majindeite (Mg2Mo3O8) | r2SCAN meta-GGA | volume 10.9 Å³/atom [experiment: volume = 10.93 Å³/atom (293 K, diffraction)]
Au2O (Pn-3m), no spin | HSE06 hybrid DFT | volume 17.7 Å³/atom